First-principles data

Q: What does DFT-PBEsol give for L21 VNi2Ga?
A: The lattice parameter a is 5.724 Å, the calculated density is 8.431 g/cm3 and the mean nearest-neighbor separation is 2.479 Å.
As measured, it has a = 5.806 Å (diffraction).

Q: What does DFT-PBEsol give for BaMg3 [#47]?
A: The lattice parameter a is 3.632 Å, the cell parameter along the b axis is 3.716 Å, the lattice parameter c is 8.770 Å, the calculated density is 2.950 g/cm3 and the mean nearest-neighbor separation is 3.251 Å.

Q: What does DFT-r2SCAN give for BiPO4 [Cmcm] (at 4 GPa)?
A: The lattice parameter a is 6.918 Å, the cell parameter along the b axis is 6.294 Å, the lattice parameter c is 7.090 Å, the calculated density is 6.539 g/cm3, the mean nearest-neighbor separation is 1.675 Å and the shortest center-to-vertex distance in the O coordination polyhedron is 1.532 Å.
Experiment gives BiPO4 (P21/m) at ambient pressure a density of 6.323 g/cm³.

Task: estimate the DFT-r2SCAN result for ordered Ga0.625Al0.375As [#156].
Answer: lattice parameter a 3.999 Å, lattice parameter c 26.35 Å, calculated density 4.682 g/cm3 and mean nearest-neighbor separation 2.453 Å

Q: What does DFT-r2SCAN give for In2Al2N3As [#6] (biaxial ε_∥ = -3%, (001) plane)?
A: The lattice parameter a is 5.727 Å, the cell parameter along the b axis is 3.267 Å, the lattice parameter c is 6.327 Å, the calculated density is 5.626 g/cm3, the mean nearest-neighbor separation is 2.024 Å and the shortest center-to-vertex distance in the Al coordination polyhedron is 1.870 Å.

Task: estimate the DFT-r2SCAN result for Sc2TiSnN [P4/mmm].
Answer: lattice parameter a 4.498 Å, lattice parameter c 4.112 Å, calculated density 5.400 g/cm3 and mean nearest-neighbor separation 2.331 Å

Task: estimate the DFT-r2SCAN result for ordered Hf0.5Ti0.5O2 [#113].
Answer: lattice parameter a 4.717 Å, lattice parameter c 6.183 Å, calculated density 7.008 g/cm3 and mean nearest-neighbor separation 1.975 Å
Measurements on Hf0.5Ti0.5O2 (Pbcn) find a density of 7.21 g/cm³.

Q: What does DFT-r2SCAN give for CsNa2CuO2 [#139]?
A: The lattice parameter a is 4.607 Å, the lattice parameter c is 9.975 Å, the calculated density is 4.305 g/cm3 and the mean nearest-neighbor separation is 2.232 Å.